[DFT (r2SCAN)] N1 O1 Sb1 (space group #9) (remark: doubtful: two programs disagree under PBEsol): unit-cell parameter a = 7.846 angstrom
[DFT (r2SCAN)] Sc2HfInC (space group P4/mmm): unit-cell parameter a = 4.523 angstrom, c = 4.511 angstrom, ρ = 7.111 g/cm³, mean nearest-neighbor separation = 2.446 angstrom, minimum first-shell distance around In = 3.194 angstrom, largest In–ligand distance in the first coordination shell = 3.198 angstrom
[DFT (PBEsol)] Ge1 Se4 Sn3 (space group #8), external pressure of 0.5 GPa: unit-cell parameter a = 15.64 angstrom, b-axis length = 3.814 angstrom, c = 11.10 angstrom, ρ = 5.226 g/cm³, mean nearest-neighbor separation = 2.655 angstrom, minimum first-shell distance around Se = 2.555 angstrom
[DFT (r2SCAN)] Ge1 Si1 Sn2 (space group #24): unit-cell parameter a = 6.057 angstrom, b-axis length = 6.063 angstrom, c = 12.09 angstrom, ρ = 5.059 g/cm³, mean nearest-neighbor separation = 2.542 angstrom, mean Sn–neighbor distance (4 nearest neighbors) = 2.714 angstrom
[DFT (r2SCAN)] CaRu2C2 (space group Fddd): unit-cell parameter a = 6.164 angstrom, b-axis length = 8.913 angstrom, c = 9.785 angstrom, ρ = 6.579 g/cm³, mean nearest-neighbor separation = 2.166 angstrom
[DFT (r2SCAN)] Cd1 Mg1 S2 (space group #123): unit-cell parameter a = 3.782 angstrom, c = 5.355 angstrom, ρ = 4.355 g/cm³, mean nearest-neighbor separation = 2.674 angstrom
[DFT (r2SCAN)] Al2 In1 N3 (space group #119), biaxially strained by -0.5% in the (001) plane: unit-cell parameter a = 3.211 angstrom, c = 13.86 angstrom, ρ = 4.898 g/cm³, mean nearest-neighbor separation = 1.942 angstrom, minimum first-shell distance around In = 2.133 angstrom, largest In–ligand distance in the first coordination shell = 2.133 angstrom
[DFT (r2SCAN)] As1 B4 N2 P1 (space group #160): unit-cell parameter a = 2.971 angstrom, c = 29.01 angstrom, ρ = 3.980 g/cm³, mean nearest-neighbor separation = 1.711 angstrom, minimum first-shell distance around As = 1.905 angstrom, largest As–ligand distance in the first coordination shell = 2.055 angstrom
[DFT (r2SCAN)] In1 Ni2 Pd1 Sb1 (space group #156), external pressure of 5 GPa: unit-cell parameter a = 4.156 angstrom, c = 5.281 angstrom, ρ = 9.676 g/cm³, mean nearest-neighbor separation = 2.533 angstrom, minimum first-shell distance around Sb = 2.409 angstrom, largest Sb–ligand distance in the first coordination shell = 2.871 angstrom
[DFT (r2SCAN)] Nb3 Pd1 (space group #65): unit-cell parameter a = 3.408 angstrom, b-axis length = 4.412 angstrom, c = 9.091 angstrom, ρ = 9.356 g/cm³, mean nearest-neighbor separation = 2.773 angstrom
[hybrid DFT (HSE06)] Cd3ZnS2Te2 (space group P3m1), at 6 GPa: unit-cell parameter a = 4.176 angstrom, c = 13.78 angstrom, ρ = 5.763 g/cm³, mean nearest-neighbor separation = 2.475 angstrom, minimum first-shell distance around Te = 2.575 angstrom, largest Te–ligand distance in the first coordination shell = 2.748 angstrom
[DFT (r2SCAN)] Ge1 Si5 (space group #44), external pressure of 2 GPa: unit-cell parameter a = 3.846 angstrom, b-axis length = 11.53 angstrom, c = 5.434 angstrom, ρ = 2.936 g/cm³, mean nearest-neighbor separation = 2.344 angstrom, minimum first-shell distance around Ge = 2.375 angstrom
[DFT (r2SCAN)] CaLaRh2 (space group Fm-3m): unit-cell parameter a = 6.974 angstrom, ρ = 7.536 g/cm³, mean nearest-neighbor separation = 3.020 angstrom
[r²SCAN+D3(BJ)] S5 Se1 Sn1 Zr2 (space group #156), external pressure of 3 GPa: unit-cell parameter a = 3.643 angstrom, c = 16.91 angstrom, ρ = 4.618 g/cm³, mean nearest-neighbor separation = 2.561 angstrom, minimum first-shell distance around Se = 2.665 angstrom, largest Se–ligand distance in the first coordination shell = 2.665 angstrom
[DFT (r2SCAN)] Hf2 Mn1 Rh1 (space group #123), +0.8% uniaxial deformation along [110]: unit-cell parameter a = 3.199 angstrom, c = 6.382 angstrom, ρ = 13.09 g/cm³, mean nearest-neighbor separation = 2.736 angstrom, minimum first-shell distance around Mn = 2.714 angstrom, largest Mn–ligand distance in the first coordination shell = 2.736 angstrom
[r²SCAN+D3(BJ)] WSeTe (space group C2/m), -1% biaxial strain in the (100) plane: unit-cell parameter a = 15.06 angstrom, b-axis length = 3.323 angstrom, c = 6.171 angstrom, ρ = 9.200 g/cm³, mean nearest-neighbor separation = 2.608 angstrom, minimum first-shell distance around Te = 2.814 angstrom
[DFT (r2SCAN)] Fe2 Pd1 Pt1 (space group #123), biaxially strained by +2.4% in the (001) plane: unit-cell parameter a = 3.949 angstrom, c = 3.619 angstrom, ρ = 12.16 g/cm³, mean nearest-neighbor separation = 2.678 angstrom, minimum first-shell distance around Fe = 2.678 angstrom, largest Fe–ligand distance in the first coordination shell = 2.792 angstrom
[DFT (r2SCAN)] Mg2CdSe2Te (space group Cmc21): unit-cell parameter a = 13.13 angstrom, b-axis length = 7.532 angstrom, c = 7.092 angstrom, ρ = 4.228 g/cm³, mean nearest-neighbor separation = 2.629 angstrom, minimum first-shell distance around Mg = 2.577 angstrom
[DFT (r2SCAN)] Al1 Ga1 Sc1 (space group #51): unit-cell parameter a = 4.372 angstrom, b-axis length = 3.227 angstrom, c = 7.572 angstrom, ρ = 4.404 g/cm³, mean nearest-neighbor separation = 2.670 angstrom
[r²SCAN+D3(BJ)] Sb2 Se5 Si2 Te1 (space group #1), external pressure of 1 GPa: unit-cell parameter a = 6.717 angstrom, b-axis length = 6.753 angstrom, c = 7.748 angstrom, ρ = 5.161 g/cm³, mean nearest-neighbor separation = 2.424 angstrom, minimum first-shell distance around Sb = 2.873 angstrom
[DFT (r2SCAN)] Pb1 Si1 Sn2 (space group #122): unit-cell parameter a = 6.392 angstrom, c = 12.63 angstrom, ρ = 6.083 g/cm³, mean nearest-neighbor separation = 2.694 angstrom, minimum first-shell distance around Sn = 2.624 angstrom, largest Sn–ligand distance in the first coordination shell = 2.904 angstrom
[r²SCAN+D3(BJ)] monoclinic As2Se3 (space group P21/c), +0.75% biaxial strain in the (010) plane: unit-cell parameter a = 4.374 angstrom, b-axis length = 9.963 angstrom, c = 12.88 angstrom, ρ = 4.850 g/cm³, mean nearest-neighbor separation = 2.409 angstrom, minimum first-shell distance around Se = 2.392 angstrom; vs observed: As2Se3 (P21/c): a = 4.284 Å (X-ray diffraction, on the paper's own axes); unstrained As2Se3 (monoclinic, P21/c): density = 4.85 g/cm³ (single crystal, 293 K)
[DFT (r2SCAN)] wurtzite cadmium selenide (space group #186), -1% uniaxial deformation along [1-100]: unit-cell parameter a = 4.316 angstrom, c = 7.100 angstrom, ρ = 5.508 g/cm³, mean nearest-neighbor separation = 2.652 angstrom, minimum first-shell distance around Cd = 2.652 angstrom, largest Cd–ligand distance in the first coordination shell = 2.661 angstrom; vs observed: unstrained CdSe (cadmoselite, wurtzite type, P63mc): density = 5.66 g/cm³ (X-ray density); unstrained CdSe (wurtzite, P63mc): a = 4.3, c = 7.01 Å (300 K)
[DFT (r2SCAN)] Al1 Cu1 Pt2 (space group #123): unit-cell parameter a = 3.966 angstrom, c = 3.497 angstrom, ρ = 14.51 g/cm³, mean nearest-neighbor separation = 2.644 angstrom, mean Pt–neighbor distance (12 nearest neighbors) = 2.697 angstrom
[DFT (r2SCAN)] RbScS2O8 (space group P-3m1): unit-cell parameter a = 5.261 angstrom, c = 7.982 angstrom, ρ = 2.799 g/cm³, mean nearest-neighbor separation = 1.657 angstrom
[DFT (r2SCAN)] Te2 Y1 (space group #129): unit-cell parameter a = 4.450 angstrom, c = 8.881 angstrom, ρ = 6.498 g/cm³, mean nearest-neighbor separation = 3.165 angstrom, mean Te–neighbor distance (5 nearest neighbors) = 3.212 angstrom; vs observed: a = 4.291, c = 8.912 Å (Cu2Sb type)
[DFT (r2SCAN)] Pb3 S2 Se2 Sn1 (space group #65), external pressure of 6 GPa: unit-cell parameter a = 8.285 angstrom, b-axis length = 11.73 angstrom, c = 4.138 angstrom, ρ = 7.947 g/cm³, mean nearest-neighbor separation = 2.910 angstrom, minimum first-shell distance around Pb = 2.928 angstrom
[hybrid DFT (HSE06)] Be1 Cd2 O3 (space group #44): unit-cell parameter a = 3.169 angstrom, b-axis length = 9.842 angstrom, c = 4.759 angstrom, ρ = 6.306 g/cm³, mean nearest-neighbor separation = 1.837 angstrom, minimum first-shell distance around O = 1.615 angstrom
[hybrid DFT (HSE06)] As1 Ga1 Na1 (space group #12), biaxially strained by -2% in the (001) plane: unit-cell parameter a = 9.569 angstrom, b-axis length = 3.930 angstrom, c = 7.412 angstrom, ρ = 4.050 g/cm³, mean nearest-neighbor separation = 2.630 angstrom, minimum first-shell distance around As = 2.506 angstrom
[DFT (r2SCAN)] KHgBiBr3Cl3 (space group P1) (remark: doubtful: two programs disagree under PBEsol): unit-cell parameter a = 6.906 angstrom, b-axis length = 7.063 angstrom
[DFT (r2SCAN)] B1 Fe6 Ge2 (space group #189): unit-cell parameter a = 6.294 angstrom, c = 2.984 angstrom, ρ = 7.966 g/cm³, mean nearest-neighbor separation = 2.262 angstrom, mean Ge–neighbor distance (9 nearest neighbors) = 2.477 angstrom
[DFT (r2SCAN)] I3 In1 Li2 (space group #115), external pressure of 4 GPa: unit-cell parameter a = 4.111 angstrom, c = 10.41 angstrom, ρ = 4.807 g/cm³, mean nearest-neighbor separation = 2.765 angstrom